SCAN gives the (110) surface plane of ordered Sc₀.₅Ga₀.₂₅Al₀.₂₅N in P4/mmm, No. 123 (10.8 Å film) an E_vac − E_CBM of 3.17 eV.
PBE predicts that a 2D form of AlIn₅Se₆ (remark: doubtful) has an E_vac − E_CBM of 4.30 eV.
HSE06@PBE predicts that the (11-20) surface plane of zinc silicon nitride in R3m, No. 160 (7.6 Å film) has an E_vac − E_CBM of 4.02 eV.
PBEsol gives the (110) surface plane of anatase titania (5.3 Å film) an E_vac − E_CBM of 4.42 eV. Measurements on TiO2 (anatase, I41/amd) find an electron affinity of 4.1 eV (conduction band minimum relative to vacuum).
PBE0@PBE gives a 2D form of InSbTe₃ (remark: doubtful) an E_vac − E_CBM of 4.17 eV.
PBE gives the (100) surface plane of ferroelectric orthorhombic zirconium dioxide (5.3 Å film) (remark: doubtful: the cells may differ in a second way, such as a distortion that only some of them made, so their differences needn't come from the stated change) an E_vac − E_CBM of 3.52 eV. As measured, ZrO2 (phase not stated) has an electron affinity of 2.5 eV.
rVV10 gives a sheet of GeSiO3 an E_vac − E_CBM of 1.77 eV.
LDA gives a 2D form of 2H-tungsten disulphide in P6₃/mmc, No. 194 (1 layer) an E_vac − E_CBM of 3.92 eV. In the lab, WS2 (R3m) shows an electron affinity of 3.62 eV (film, 1 layer, inverse photoemission with UPS).
PBE gives the (100) surface of Sr2MgB2O6 in C2/m (12.0 Å film) an E_vac − E_CBM of 1.19 eV.
PBEsol gives the (100) surface of ZrTiO4 in Pmma (9.7 Å film) an E_vac − E_CBM of 4.21 eV.
HSE06 gives the (11-20) surface plane of ordered In₀.₈Al₀.₂P₀.₆As₀.₄ in R3m, No. 160 (8.4 Å film) an E_vac − E_CBM of 3.73 eV.
PBE predicts that the (001) surface of θ-Al2O3 in C2/m (10.9 Å film) has an E_vac − E_CBM of 3.79 eV. In experiments on Al2O3 (amorphous), the electron affinity is 3 eV.
PBEsol gives the (11-20) surface of In3NP2 in P3m1 (7.9 Å film) an E_vac − E_CBM of 4.51 eV.
HSE06@PBE predicts that a sheet of SiP has an E_vac − E_CBM of 3.63 eV.
r2SCAN gives a 2D form of GeSb₂Se₄ in R3m, No. 160 (1 layer) (remark: doubtful) an E_vac − E_CBM of 5.55 eV.
r2SCAN gives the (110) surface plane of B1 magnesium telluride (12.5 Å film) an E_vac − E_CBM of 3.93 eV.
MS2 predicts that the (001) surface plane of cesium triiodide in Pnma, No. 62 (15.7 Å film) has an E_vac − E_CBM of 4.04 eV.
LDA+SOC gives a 2D form of TiAsI in P3m1, No. 156 (1 layer) (remark: doubtful) an E_vac − E_CBM of 4.97 eV.
PBE+D3(BJ) gives a sheet of Hf2ZrSe6 in C2/m (1 layer) an E_vac − E_CBM of 5.03 eV.
PBE gives a neutral Sb-on-Bi antisite (next to 1 Se and 5 Te) in a sheet of Bi3SbSeSTe4 (20-atom cell) (remark: doubtful) an E_vac − E_CBM of 4.44 eV.
LDA gives the (11-20) surface plane of CdMnSSe in R3m, No. 160 (3.8 Å film) (remark: not the ground state) an E_vac − E_CBM of 4.44 eV.
PBE gives a sheet of ZnSiCl6 an E_vac − E_CBM of 3.78 eV.
PBE+D3(BJ) predicts that a 2D form of 3R-MoSSe (4 layers) (remark: doubtful) has an E_vac − E_CBM of 3.60 eV.
r2SCAN predicts that the (100) surface plane of ordered SnS₀.₅Se₀.₅ in Pmn2₁, No. 31 (8.2 Å film) has an E_vac − E_CBM of 4.09 eV.
PBEsol predicts that the (100) surface plane of YScInN₃ in C2/m, No. 12 (14.7 Å film) has an E_vac − E_CBM of 2.70 eV.
r2SCAN+D3(BJ) predicts that a 2D form of SnSSe in P3m1, No. 156 (3 layers) (remark: doubtful) has an E_vac − E_CBM of 5.23 eV.
HSE06@PBE gives the (100) surface plane of ordered In₀.₅Ga₀.₅N in Pmn2₁, No. 31 (6.7 Å film) an E_vac − E_CBM of 4.36 eV.
PBE+D4 gives the (101) surface plane of rutile-type silicon dioxide (9.0 Å film) an E_vac − E_CBM of 3.37 eV. Experimentally, SiO2 (phase not stated) has an electron affinity of 0.9 eV.
PBEsol gives the (11-20) surface plane of InAlNSb in P3m1, No. 156 (3.9 Å film) an E_vac − E_CBM of 3.67 eV.
PBEsol gives a neutral Te vacancy (site 4 of 6) in a sheet of BiSb3Te6 (20-atom cell) an E_vac − E_CBM of 4.39 eV.
PW91 predicts that the (100) surface plane of lithium aluminum bromide in Cmmm, No. 65 (8.4 Å film) has an E_vac − E_CBM of 4.68 eV.
r2SCAN+D3(BJ)-ATM predicts that the (100) surface plane of orthorhombic magnesium germanium nitride (5.5 Å film) has an E_vac − E_CBM of 3.21 eV.